{"formula": "rhombohedral ScTi4CN4", "sg": "R-3m", "xc": "r2SCAN meta-GGA", "enthalpy of formation [eV/atom]": -1.81}
{"formula": "hexagonal SrInGaP2", "sg": "P6_3mc", "xc": "HSE06 hybrid DFT", "theoretical min. direct gap [eV]": 0.77}
{"formula": "Li3Au3GeSb2", "sg": "Imm2", "xc": "r2SCAN meta-GGA", "magnetization M [μ_B/atom]": 0.00}
{"formula": "BaIn2H2", "sg": "P-3m1", "xc": "r2SCAN meta-GGA", "ρ_calc [g/cc]": 5.73, "E_hull (compound itself excluded from the hull) [meV atom⁻¹]": -43, "cohesive energy (E_coh) [eV/atom]": 2.79, "D(E_F) [per eV per atom]": 0.04}
{"formula": "hexagonal Na6ZnS4", "sg": "P6_3mc", "xc": "r2SCAN+rVV10", "lowest optical phonon frequency at Γ [cm^-1]": 81, "highest zone-centre vibrational frequency including the LO shift [cm^-1]": 333, "mean infrared-active phonon frequency [cm^-1]": 190}
{"formula": "monoclinic GeSi3O8", "sg": "C2", "xc": "r2SCAN meta-GGA", "enthalpy of formation [eV/atom]": -2.69}
{"formula": "rhombohedral NaNbO3", "sg": "R3c", "xc": "r2SCAN meta-GGA", "electronic part of the relative permittivity (ε_el)": 4.78, "lowest optical phonon frequency at Γ [cm^-1]": 101, "highest zone-centre vibrational frequency including the LO shift [cm^-1]": 916, "mean infrared-active phonon frequency [cm^-1]": 154}
{"formula": "rhombohedral CsIBr2", "sg": "R-3m", "xc": "rev-vdW-DF2", "mean atomic volume [Å³/atom]": 38.7}
{"formula": "2H-LiNbSe2", "xc": "r2SCAN+D4", "enthalpy of formation [eV/atom]": -1.26}
{"formula": "tetragonal BaZnAsF", "sg": "P4/nmm", "case": "temperature: 300", "xc": "r2SCAN+rVV10", "highest principal lattice thermal conductivity (LTC) at 300 K from an r2SCAN phonon BTE calculation [W/(m K)]": 5.34, "smallest principal value of the lattice thermal conductivity tensor at 300 K from r²SCAN with van der Waals interactions [W/(m K)]": 3.62, "maximum-to-minimum directional phonon thermal conductivity ratio at 300 K from vdW-corrected r²SCAN": 1.5, "Tr(κ_L)/3 of the isotopically pure material at 300 K (BTE, r2SCAN functional) [W/(m K)]": 4.79, "mean fractional phonon linewidth ⟨Γ/ω⟩ at T = 300 K from vdW-corrected r²SCAN [%]": 2.0, "off-diagonal share of the lattice thermal conductivity at 300 K from r2SCAN Boltzmann transport [%]": 3}
{"formula": "LaCdAsO", "sg": "P4/nmm", "xc": "r2SCAN meta-GGA", "mean atomic volume [Å³/atom]": 20.8}
{"formula": "SrNiAsH2", "sg": "P-6m2", "xc": "r2SCAN meta-GGA", "magnetization M [μ_B/atom]": 0.00}
{"formula": "rhombohedral Na2Sn2I3Br3", "sg": "R3", "xc": "r2SCAN+rVV10", "magnetization M [μ_B/atom]": 0.00}
{"formula": "orthorhombic AuCl", "sg": "Cmme", "case": "carriers: holes", "xc": "a thermal average over PBEsol's bands (fitted to HSE06's, with spin-orbit coupling)", "conductivity effective mass of holes from the HSE06 band structure [m_0]": 0.703}
{"formula": "trigonal ZrV2O6F2", "sg": "P-3m1", "xc": "r2SCAN meta-GGA", "magnetization M [μ_B/atom]": 0.00}
{"formula": "orthorhombic Ca2CdP2", "sg": "Cmc2_1", "xc": "HSE06 hybrid DFT", "mean atomic volume [Å³/atom]": 23.9, "experimental value": "volume 23.95 Å³/atom (296 K, diffraction)"}